First-principles data

With the Wannier-Mott model (on r2SCAN's masses and permittivity), we obtain for GaSeCl (Pnnm) an exciton binding energy E_b (Wannier–Mott model) of 0.134 eV and a Wannier-Mott exciton radius of 11.4 Å.

With derived from AMSET without the carriers' screening of phonons (r2SCAN's bands fitted to HSE06's, with spin-orbit coupling), and from the phonons' Boltzmann equation (r2SCAN+rVV10), we obtain for CdTe2 (#205) (temperature: 300) a maximum p-type thermoelectric figure of merit at 600 K (κ_L scaled from 300 K) of 1.47.

Calculations on Ta7O16(BO3) (#6) with hybrid DFT (HSE06) yield a calculated electronic band gap of 3.8 eV.

With DFT (r2SCAN), we obtain for the (010) surface of orthorhombic Y2W3O12 (Pbcn) a surface formation energy of 0.4 J/m2.

Calculations on LiMn2Te3 (#182) with DFT (r2SCAN) yield a mass density of 5.76 g cm⁻³, an energy relative to the most stable decomposition products of 57 meV per atom, a cohesive energy (E_coh) of 3.12 eV atom⁻¹ and a D(E_F) of 0.32 per eV per atom.

With the bands' velocities (r2SCAN, with PBEsol's spin-orbit correction), we obtain for Na2ScIn3Te6 (#166) (spin-orbit: if heavy) a Drude plasma frequency from r2SCAN, SOC-corrected where applicable of 2.67 eV.

With DFT (r2SCAN), we obtain for RbTi4Ge4Te4 (#65) a bulk modulus B of 41 GPa.

With HSEsol, we obtain for RhSiTe (#61) a formation enthalpy of -0.8 eV atom⁻¹.

With DFT (r2SCAN), we obtain for Ca2YC6 (#12) a volume of 15 Å^3/atom.

With DFT (r2SCAN), we obtain for ZrBeSi (P63/mmc) an electrical resistivity of a square nanowire 8 nm wide at room temperature (r2SCAN) of 59.3 uOhm cm.

Calculations on MgSi5C5 (#156) with HSE06 with spin-orbit coupling where it matters, averaged at 300 K, over all directions yield a HSE06 mean hole effective mass m_h* of 0.61 m_0.

Calculations on hexagonal Sb2Te (#164) with vdW-DF-cx yield a net spin moment of 0.0 μ_B/atom.

With DFT (LDA), we obtain for Ni2Rh2Ir (C2/m) a shear modulus μ of 147 GPa and a tensile modulus of 382 GPa.

Calculations on KCoMn2O6 (P-31m) (temperature: 300) with Boltzmann equation in r2SCAN+U (remark: without scattering by spins) yield a r2SCAN+U BTE lattice thermal conductivity κ_lat at room temperature, averaged over x, y and z of 24.21 W/m·K, a lowest directional κ_L at room temperature (r²SCAN+U) of 2.02 W/m·K and a κ_L,max/κ_L,min (r2SCAN+U, 300 K) of 17.5.

Calculations on MoBO3 (#176) with r2SCAN+U yield a shear modulus μ of 37 GPa and a tensile modulus of 93 GPa.

Calculations on Rb3KBa4Ti4Nb4O24 (#8) with DFT (r2SCAN) yield a static dielectric constant ε_0 of 31.

With r2SCAN+rVV10, we obtain for Tl5SrTiVS8 (100) (#4) a surface formation energy of 0.2 J/m2.

Calculations on CrTaO4 (#113) with r2SCAN+U yield a calculated electronic band gap of 2.7 eV. In experiments on CrTaO4 (alloy, P42/mnm), the band gap is 2.82 eV (UV-vis diffuse reflectance).

Calculations on Ta2AlC MAX phase (P63/mmc) with DFT (r2SCAN) yield a mass density of 11.67 g cm⁻³, an energy relative to the most stable decomposition products of 5 meV per atom, a cohesive energy (E_coh) of 7.37 eV atom⁻¹ and a D(E_F) of 0.31 per eV per atom. In the lab, it shows a density of 11.46 g/cm³.

Calculations on AlGeO3 (#12) with G0W0 from r2SCAN yield a N_v*K* (holes, G_0W_0) of 2.4, a G₀W₀ quasiparticle hole mass in the direction of smallest mass of 0.77 m_0, a G₀W₀ quasiparticle hole mass in the direction of largest mass of 2.63 m_0, an assured hole complexity factor (G0W0) of 1.9 and an assured valence-band density of states effective mass in the G0W0 approximation of 2.35 m_0.

With DD-r2SCANH with spin-orbit coupling, we obtain for LiSbP2S6 (R3) a difference between the lowest direct and fundamental band gaps (E_dir − E_g) in DD-r2SCANH of 0.50 eV.

With DFT (r2SCAN), we obtain for Na4Ag2O (111) (#129) a workfunction of 2.7 eV.

Calculations on K2NiO2 (Immm) with r2SCAN+U yield a formation enthalpy of -1.3 eV atom⁻¹.

With r2SCAN+rVV10, we obtain for SiPF7 (102) (#31) a surface formation energy of 0.1 J/m2.

With HSEsol, we obtain for KScSiS4 (C2/m) an electronic dielectric constant of 4.23, a lowest zone-center optical phonon frequency of 38 cm^-1 and a highest zone-centre vibrational frequency including the LO shift of 599 cm^-1.

With the Boltzmann equation for a metal (on r2SCAN's electron-phonon coupling, with PBEsol's spin-orbit correction), we obtain for MgHfH4 (#186) an electron mean free path λ at room temperature (r2SCAN, with any SOC correction) of 10.0 nm, a r2SCAN electron-phonon resistivity at room temperature, SOC-corrected where applicable of 20.75 uOhm cm, a r2SCAN square-wire resistivity ρ (w = 8 nm, T = 300 K, any SOC correction included) of 24.9 uOhm cm, a Drude relaxation time at room temperature (r2SCAN, with any spin-orbit correction) of 12.0 fs, a ρ_max/ρ_min over crystal directions of 21.26 and an electrical resistivity due to phonon scattering at room temperature along the least resistive direction of 14.16 uOhm cm.

With DFT (r2SCAN), we obtain for Co2Al3 (I4/mmm) a mass density of 5.42 g cm⁻³, an energy relative to the most stable decomposition products of 19 meV per atom, a cohesive energy (E_coh) of 4.50 eV atom⁻¹ and a D(E_F) of 0.24 per eV per atom.

Calculations on ordered CdTe0.75S0.25 (#25) with perturbation theory (r2SCAN) yield a high-frequency dielectric constant used as input to AMSET of 7.1.

With DFT (LDA), we obtain for SrGaSn (#156) a shear modulus μ of 33 GPa and a tensile modulus of 79 GPa.

Calculations on Sc2NS (Fd-3m) with r2SCAN, from the Fermi surface yield a ⟨ω_p⟩ of 3.66 eV.

Calculations on Ca2CoMnN2 (112) (#136) with DFT (r2SCAN) yield a surface formation energy of 1.1 J/m2.

Calculations on Ru2SiS4 (#227) with hybrid DFT (HSE06) yield a calculated electronic band gap of 0.5 eV.